Calculated properties

Task: estimate the r2SCAN meta-GGA result for orthorhombic Li₅CoN₂ (Pmmm, no. 47).
Answer: formation energy from the elements -0.38 eV/atom

Q: What does DFT (PBE) give for cubic ErNi₄Hg (F4̄3m, no. 216)?
A: The formation energy from the elements is -0.35 eV/atom.

Task: estimate the r2SCAN meta-GGA result for orthorhombic Co₄NiPd (Amm2, no. 38).
Answer: formation energy from the elements 0.04 eV/atom

Q: What does r2SCAN meta-GGA give for A15 Nb₃Pb (Pm3̄n, no. 223)?
A: The formation energy from the elements is 0.03 eV/atom.
As measured, it has a formation enthalpy of -41.6 kJ/mol (high-temperature direct synthesis calorimetry).